Q: What does HSE06 give for Mg4VO5 (C2/m)?
A: The theoretical band gap is 3.3 eV.

Task: estimate the the study of a defect (r2SCAN, against HSE06's band edges) result for vanadium at the In position in ordered In0.5Al0.5P (P-4m2).
Answer: defect's formation energy in mid-gap, under the growth that favours it 1.48 eV

Task: estimate the r2SCAN result for Y2SiO4(CO3) (P-1).
Answer: density 4.36 g/cm³, energy above competing phases -25 meV/atom and cohesive energy 6.79 eV/atom
Experiment gives it a density of 4.47 g/cm³ (iimoriite).

Q: What does r2SCAN+rVV10 give for Ba2GeN (Pnma)?
A: The theoretical band gap is 0.0 eV.

Q: What does r2SCAN give for the (112) surface of NiGaAlO4 (P4122)?
A: The surface energy is 1.8 J/m2.

Q: What does r2SCAN+rVV10 give for InSb3Te6 (R-3m)?
A: The barrier to sliding is 2.09 meV/Å².

Q: What does r2SCAN give for Cd16Be7MoO24 (Pm) (remark: the magnetic order is undecided)?
A: The net magnetic moment is 0.0 μB/atom.

Task: estimate the G0W0 from r2SCAN, before the exciton result for ordered Mg0.75Zn0.25Te (P-43m).
Answer: theoretical band gap by G0W0, before the exciton 3.49 eV

Q: What does r2SCAN+rVV10 give for KLa2Se3 (P-3m1)?
A: The bulk modulus is 45 GPa.

Q: What does r2SCAN give for an isolated S impurity in rock-salt niobium carbide?
A: The heat of solution of S on C's site is 0.68 eV, the heat of solution of S on C's site at saturation is 2.06 eV and the change of volume by one atom of S on C's site is 10.2 Å³.

Task: estimate the HSE06 result for K2Cu2ThS4 (C2/m).
Answer: theoretical least direct gap 2.09 eV, density 4.45 g/cm³ and energy above competing phases 2 meV/atom
In experiments on it, the optical gap is 2.17 eV (at an unstated temperature, by optical spectroscopy).

Q: What does PBEsol give for RuPt15Si8 (F-43m)?
A: The volume is 15 Å³/atom.

Task: estimate the r2SCAN result for tetragonal silicon disulfide (I-42d).
Answer: volume 22 Å³/atom
Experimentally, SiS2 (I-42d) has a volume of 21.34 Å³/atom (diffraction).

Q: What does the study of a defect (r2SCAN, against HSE06's band edges) give for a Li_i center in ordered Mg0.5Zn0.5S (P-4m2)?
A: The defect's formation energy in mid-gap, under the growth that favours it is 0.06 eV and the interstitial's formation energy in mid-gap, from its element is -1.22 eV.

Q: What does r2SCAN+D4 give for Gd2SeBr2 (R-3m)?
A: The shear modulus is 12 GPa and the Young's modulus is 30 GPa.

Q: What does r2SCAN give for CaCd2As2 (P-3m1)?
A: The energy of the cheapest swap of two unlike atoms is 1.62 eV.